Simulation summary

chalcopyrite magnesium silicon diphosphide; r2SCAN; average volume per atom 20.9 Å³ per atom; vs lab value: volume 20.65 Å³/atom (diffraction)
ZnIn2SnP4 [#31]; r2SCAN+rVV10; average volume per atom 23.9 Å³ per atom
Sc2Rh4O9 [#165]; r2SCAN; average volume per atom 11.0 Å³ per atom
Zr8N7 [P4/mmm]; r2SCAN; average volume per atom 12.9 Å³ per atom
K3LiGeO4 [#61]; r2SCAN; average volume per atom 16.3 Å³ per atom
Nb3Mo4 [#166]; r2SCAN; average volume per atom 16.6 Å³ per atom
PtTe [P63/mmc]; PBEsol; average volume per atom 21.4 Å³ per atom; vs lab value: volume 19.93 Å³/atom (diffraction)
Ca2MgPd6 [#225]; r2SCAN; average volume per atom 18.5 Å³ per atom
Sn2AsSe [R-3m]; PBEsol; average volume per atom 24.6 Å³ per atom
Ni2WTe2 [Pnma]; r2SCAN; average volume per atom 20.2 Å³ per atom
Pt3Ga2 [#166]; r2SCAN; average volume per atom 16.7 Å³ per atom
Cs16HgZn4P8 [#166]; HSE06; average volume per atom 42.6 Å³ per atom
GdAgTi2O6 [#26]; r2SCAN; average volume per atom 11.4 Å³ per atom
Mg2N [R-3m]; r2SCAN; average volume per atom 15.4 Å³ per atom
FeVO3 [#148]; r2SCAN+U; average volume per atom 10.1 Å³ per atom
CuSbSe [Pnma]; r2SCAN+rVV10; average volume per atom 24.4 Å³ per atom